First-principles data

Formula & Symmetry & Case & Method & Remark & Result & measured \\
\hline
AsOF & Pna2$_1$ & - & GLLB-SC & - & calculated smallest direct gap 6.756 eV & - \\
SrCd$_2$F$_6$ & P$\bar{3}$1m & - & HSE06 & - & highest zone-centre vibration of the computed cell 402.3 cm⁻¹ & - \\
Ti$_3$Ir$_2$AuGa$_2$Al & Amm2 & - & r²SCAN & - & volume 15 Å³/atom & - \\
Ca2AuN & R3m & - & r²SCAN & - & volume 20 Å³/atom & Ca2AuN (Cmcm): volume = 19.89 Å³/atom (diffraction) \\
NaAgF6 & R-3 & +2% uniaxial strain along [1-100] & SevenNet-l3i5 (machine-learned potential) & - & volume 15 Å³/atom & - \\
Na2PdC2 & P-3m1 & -2.4% uniaxial strain along [0001] & LDA & - & energy relative to the unstrained cell 13.28 meV/atom; uniaxial stress, positive in tension -10.78 GPa & - \\
ZrPd$_6$Pt$_2$ & Immm & - & PBEsol & - & volume 15 Å³/atom & - \\
defect chalcopyrite zinc aluminum selenide & - & - & GW (G₀W₀@PBEsol) & - & calculated smallest direct gap 3.497 eV & band gap = 3.68 eV (single crystal, 10 K, direct, from A exciton series limit, E||c, excitonic reflection spectra) \\
AgCuMnSiTe$_4$ & I$\bar{4}$ & - & r²SCAN & - & formation energy -0.2 eV/atom & - \\
BaCdCu2O4 & Cmmm & - & MACE-MPA-0 (machine-learned potential) & doubtful: the cell and its end members may not have kept one structure & energy of mixing from BaCu3O4 and BaCd3O4 in the Cmmm structure 42.97 meV/atom & - \\
rhombohedral double perovskite Ba$_2$BiSbO$_6$ & - & - & HSE06+BSE & - & refractive index at 589 nm with excitons 2.451 & - \\
SrCaRh$_3$Zn & R3m & - & PET-OMat-S (machine-learned potential) & - & volume 19 Å³/atom & - \\